Calculated properties

MoGeSi [Cmmm] was studied in r2SCAN meta-GGA, where its V/N equals 14.2 Å^3/atom.
Within DFT (PBEsol), ordered Ta₀.₅Nb₀.₅W₂ [Cmmm] (1:1 superlattice) is found to have a V/N of 16.2 Å^3/atom.
Within DFT (PBEsol), tantalum niobium nitride (TaNb₅N₆) [P6̄2m] is found to have a V/N of 10.4 Å^3/atom.
Within PBE+D3(BJ), sodium copper indium iodide (NaCuIn₂I₈) [P3m1] (2:2 superlattice) is found to have a V/N of 33.2 Å^3/atom.
Within rSCAN, cesium sodium telluride (CsNaTe) [P4/nmm] is found to have a V/N of 40.7 Å^3/atom.
Within DFT (PBE), Hf₃CN [R3̄] is found to have a V/N of 14.5 Å^3/atom.
Li2SrTaNbO7 [I4mm] (1 + 1 superlattice) was studied in DFT-LDA, where its V/N equals 11.5 Å^3/atom.
Within DFT (PBEsol), NbTaCN [P321] (1:1 superlattice) is found to have a V/N of 11.6 Å^3/atom.
Within EAM (force field), Ni₂PtPdCo₂Fe₂ [R3m] (2:2 superlattice) is found to have a V/N of 12.1 Å^3/atom.
zinc-blende GaSb [F-43m] was studied in r2SCAN meta-GGA, where its V/N equals 28.8 Å^3/atom.
AlGaN2 [Pmn21] (2 + 2 superlattice) was studied in MACE-MPA-0 (machine-learned potential), where its V/N equals 11.2 Å^3/atom.
Within SevenNet-l3i5 (machine-learned potential), the Co-Ni-Pt-Cu compound Co₄NiPtCu₂ [P2/m] (1:1 superlattice) is found to have a V/N of 11.9 Å^3/atom.
niobium tungsten sulfide (NbWS₄) [P6̄m2] was studied in vdW-DF-cx, where its V/N equals 18.3 Å^3/atom.
Within DFT (PBEsol), LuCsSeS [P2₁/m] (2:2 superlattice) is found to have a V/N of 28.4 Å^3/atom.
molybdenum sulfide selenide [Pc] (2:2 superlattice) was studied in PBE+D3(BJ), where its V/N equals 18.5 Å^3/atom.
Within MACE-MPA-0 (machine-learned potential), PtPdGeSi [Pmc2₁] (1:1 superlattice) is found to have a V/N of 15.8 Å^3/atom.
Within r2SCAN meta-GGA, Zn2TeS [Cm] is found to have a V/N of 23.9 Å^3/atom.
Mg3AsP [Cmme] (1 + 1 superlattice) was studied in DFT (PBEsol), where its V/N equals 22.4 Å^3/atom.
Ga₄In₂AsPSb₄ [P3m1] (1:1 superlattice) was studied in PET-MAD-S 1.6 (machine-learned potential), where its V/N equals 28.2 Å^3/atom.
lanthanum yttrium oxide [P3̄m1] (2:2 superlattice) was studied in r2SCAN meta-GGA, where its V/N equals 14.9 Å^3/atom.
Within r2SCAN meta-GGA, H₂CaCdO₂Cl₂ [P3m1] (1:1 superlattice) is found to have a V/N of 15.5 Å^3/atom.
In the lab, MoO3 (Pnma) shows a volume of 12.69 Å³/atom (diffraction). Within LAK, MoO3 [Pm-3m] is found to have a V/N of 13.9 Å^3/atom.
Within DFT (PBEsol), GeSnO4 [P21/m] is found to have a V/N of 12.1 Å^3/atom.
InGaNAs [P3m1] was studied in MACE-MPA-0 (machine-learned potential), where its V/N equals 19.5 Å^3/atom.
Ni2SnBi [P-6m2] (1 + 1 superlattice) was studied in DFT (PBEsol), where its V/N equals 17.7 Å^3/atom.
Within SevenNet-0 (machine-learned potential), Al₂PBr [Pmn2₁] is found to have a V/N of 27.1 Å^3/atom.
Within PET-MAD-S 1.6 (machine-learned potential), zirconium molybdenum nitride (ZrMoN₂) [P6̄m2] is found to have a V/N of 12.8 Å^3/atom.
ordered Cd₀.₅Hg₀.₅S₀.₅Se₀.₅ [P222] (2:2 superlattice) was studied in PET-MAD-S 1.6 (machine-learned potential), where its V/N equals 27.5 Å^3/atom.
Within r2SCAN meta-GGA, Nb₂Zr₂TaHfN₆ [P3m1] (2:2 superlattice) is found to have a V/N of 11.3 Å^3/atom.
cobalt nickel germanide (CoNiGe₄) [P4/mmm] was studied in DFT (PBE), where its V/N equals 15.5 Å^3/atom.
titanium aluminide [P6̄m2] (3:3 superlattice) was studied in DFT (PBEsol), where its V/N equals 16.3 Å^3/atom.
Within DFT (PBE), Be2YNbSi2 [P-3m1] is found to have a V/N of 15.0 Å^3/atom.